First-principles data

Formula  Symmetry  Case  Method  Remark  Mean atomic volume [Å³ per atom]  observed
zinc-blende ZnS  F-43m  +1.5% biaxial strain in the (001) plane  PBEsol  -  19.4  unstrained ZnS (F-43m): volume 19.78 Å³/atom (diffraction)
Na6Sn2S7  C2/c  -2.25% biaxial strain in the (100) plane  PBE  -  25.5  unstrained Na6Sn2S7 (C2/c): volume 24.72 Å³/atom (diffraction)
ordered Cd0.5Hg0.25Zn0.25S  P3m1  under biaxial strain of +0.8% in the (0001) plane  r²SCAN  -  24.3  -
BrMn2Sb  P3m1  -  rVV10  -  25.2  -
ordered Na0.5Li0.5MgF3  Amm2  -  r²SCAN  -  10.2  -
Ag3CoCu2Sn6  P-3m1  -  SevenNet-l3i5 (machine-learned potential)  -  21.1  -
SnSi3O8  C2/m  at 3 GPa  rigid-ion Morse (force field)  -  9.1  -
AuFeO7V2  C2  under biaxial strain of +1.5% in the (001) plane  PET-OMat-S (machine-learned potential)  -  13.8  -
gamma-Ni  -  -  RPBE  -  11.2  volume 10.94 Å³/atom (diffraction)
CaOsO3  I4/mcm  -  PBE  -  12.1  -
AlN3Zr4  P6_3/mmc  -  PET-OMat-S (machine-learned potential)  -  14.3  -
TaC  P63/mmc  started as NiAs type  LDA  -  11.3  TaC (Fm-3m): volume 11.04 Å³/atom (diffraction)
AlInO3  R32  -  MACE-MPA-0+D3(BJ) (machine-learned potential)  -  10.7  -
KAgCoO2  P-1  -  PBE+U  -  18.4  -
O5SnW  I4mm  -  r2SCAN+rVV10  -  18.5  -
ordered Zr0.5Ti0.5O2  P2_1  -  PBE  -  11.0  -
O8TiV2W  P2/m  +3% strain applied along the [001] axis  MACE-MPA-0 (machine-learned potential)  -  11.2  -
BiI6K2Rb  Fm-3m  -  PET-MAD-S 1.6 (machine-learned potential)  -  53.7  -
Cu3TeS3Cl  R3m  -  SevenNet-0 (machine-learned potential)  -  20.5  volume 20.25 Å³/atom (diffraction)
A15 GaNb3  -  +3% strain applied along the [001] axis  PET-OMAD-S (machine-learned potential)  -  17.0  unstrained GaNb3 (Pm-3n): volume 17.21 Å³/atom (diffraction)
perovskite GdO3Sc  -  -3% strain applied along the [100] axis  PBE  -  12.7  unstrained GdO3Sc (Pnma): volume 12.47 Å³/atom (diffraction)
CoNiPt2  Pmmm  -  PBE  -  13.4  -
ordered Ba0.5Sr0.5ZrO3  Pmm2  -  PBEsol  doubtful: the cell's symmetry or starting geometry may have kept it from a lower structure  14.3  -
MoSe2Te2V  P3m1  under biaxial strain of +0.5% in the (0001) plane  rev-vdW-DF2  -  22.8  -
3R-S2W  -  -  PET-OMAD-S+D3(BJ) (machine-learned potential)  -  16.5  volume 17.74 Å³/atom (diffraction)
AuAl2Bi2  C2/c  +1% uniaxial strain along [001]  PBEsol  -  23.5  -
In5Ga3N8  P-4  +1% biaxial strain in the (001) plane  PET-OMAD-S (machine-learned potential)  -  13.9  -
GeMnNa2O5  P4/nmm  -  PBE+U  -  12.8  -
La3TaO7  Cmmm  -0.5% biaxial strain in the (001) plane  MACE-MPA-0 (machine-learned potential)  -  15.4  -
Nb3TaO8  Cmmm  -  PBEsol  -  11.7  -
AlB5N3As3  Cm  -  GFN1-xTB (tight binding)  -  10.4  -
CoNiRu  I4mm  -  PBEsol  -  11.4  -